Computed values

Experimentally, HfSiS (P4/nmm) has a = 3.52, c = 8 Å (tetragonal PbFCl type). HfSiS in P4/nmm was studied in PBEsol, where its unit-cell parameter a equals 3.501 Å, its c-axis lattice parameter equals 7.910 Å, its volumetric mass density equals 8.175 g cm⁻³, its average nearest-neighbor distance ⟨dNN⟩ equals 2.574 Å and its mean separation ⟨d⟩ between silicon and its 8 closest neighbors equals 2.620 Å.

trigonal ZrSiC2 in P3m1 was studied in PBE, where its orientationally averaged effective hole mass (harmonic average) equals 0.362 m₀.

α-trimagnesium dibismuthide was studied in PET-OMAD-S (machine-learned potential) (remark: without LO-TO splitting), where its top zone-centre optical mode equals 223 cm-1.

hexagonal lanthanum oxysulphide ((0001)-plane biaxial strain: +1.5%) was studied in PW91, where its CBM effective mass equals 0.98 m₀.

cubic Ti4C3N in Pm-3m was studied in revPBE (remark: doubtful: it includes the strain energy of another functional's geometry), where its energy relative to the composition-weighted average of TiC and TiN in their Fm-3m forms equals -32.39 meV per atom.

Within PBE, LaZn in Pm-3m (at 2 GPa) is found to have a near-Fermi-level density of states (DOS, window half-width ≈ 0.2 eV) of 1.006 states/eV per atom and an average Fermi velocity of 4.220 10⁵ m/s.

Within r2SCAN, CuY in Pm-3m is found to have a volume per atom of 20.8 Å³ per atom.

Within LDA, KLiSe in P4/nmm (remark: without LO-TO splitting) is found to have a top zone-centre optical mode of 386 cm-1.

full-Heusler YPd2Sn was studied in PBEsol, where its near-Fermi-level density of states (DOS, window half-width ≈ 0.2 eV) equals 0.508 states/eV per atom and its average Fermi velocity equals 5.066 10⁵ m/s.

Experimentally, unstrained Mo (Im-3m) has a resistivity of 5 μΩ cm and a resistivity of 5.2 μΩ cm (293 K). Experimentally, unstrained Mo (bcc, Im-3m) has an electron–phonon coupling constant of 0.41. Within PBEsol, cubic molybdenum in Im-3m ((001)-plane biaxial strain: -0.8%) is found to have a basal-plane ρe-ph at 300 K of 5.114 μΩ cm, a phonon resistivity ρph parallel to c at T = 300 K of 5.150 μΩ cm, an electron-phonon coupling constant λ of 0.428 and a mean free path of electrons at 300 K of 12.88 nm.

cubic Al3Cu in Pm-3m was studied in PBEsol, where its volumetric mass density equals 4.060 g cm⁻³, its average nearest-neighbor distance ⟨dNN⟩ equals 2.754 Å, its unit-cell parameter a equals 3.895 Å, its mean separation ⟨d⟩ between copper and its 12 closest neighbors equals 2.754 Å and its mean separation ⟨d⟩ between aluminum and its 12 closest neighbors equals 2.754 Å.

In the lab, NaCl (Fm-3m) at ambient pressure shows a Young's modulus of 40 GPa (polycrystal, hot forged) and a C11 of 48.7 GPa (single crystal, 300 K). In the lab, NaCl (cubic, Fm-3m) at ambient pressure shows a C12 of 12.9 GPa (298 K) and a C44 of 12.8 GPa (single crystal, 298 K, adiabatic). In the lab, NaCl (halite, Fm-3m) at ambient pressure shows a shear modulus of 14.7 GPa (298 K). In the lab, NaCl (rock salt, Fm-3m) at ambient pressure shows a Poisson's ratio of 0.252 (295 K, Hill average of measured single-crystal constants, ultrasonic pulse). Within PET-OMAD-S (machine-learned potential), rock-salt NaCl (under 4 GPa pressure) is found to have a Hill-averaged shear modulus GH of 20.47 GPa, an E_Hill of 53.04 GPa, a second-order elastic constant C11 of 96.10 GPa, a second-order elastic constant C12 of 16.81 GPa, a second-order elastic constant C44 of 12.71 GPa and a ν (Hill average) of 0.296.

Within PBEsol, bct elemental tin in I4/mmm is found to have a near-Fermi-level density of states (DOS, window half-width ≈ 0.4 eV) of 0.523 states/eV per atom, a second-order elastic constant C11 of 67.75 GPa, a second-order elastic constant C12 of 52.42 GPa, a second-order elastic constant C13 of 55.97 GPa, a second-order elastic constant C33 of 44.79 GPa and a second-order elastic constant C44 of 14.62 GPa.

In experiments on Na3OCl (Pm-3m), a = 4.5 Å. cubic Na3OCl in Pm-3m was studied in r2SCAN, where its unit-cell parameter a equals 4.458 Å, its volumetric mass density equals 2.258 g cm⁻³, its average nearest-neighbor distance ⟨dNN⟩ equals 2.413 Å, its min. Na–1NN distance equals 2.229 Å and its longest Na bond length in the first coordination shell equals 2.229 Å.

Measurements on unstrained RuAl (Pm-3m) find a volume of 13.39 Å³/atom (diffraction). CsCl-type ruthenium monoaluminide ((111)-plane biaxial strain: -1.5%) was studied in r2SCAN, where its volume per atom equals 13.0 Å³ per atom.

Within PET-OMAD-S (machine-learned potential), tetragonal BeZnS2 in P-4m2 ([100] axis strained uniaxially by -1.2%) is found to have a volume per atom of 16.5 Å³ per atom.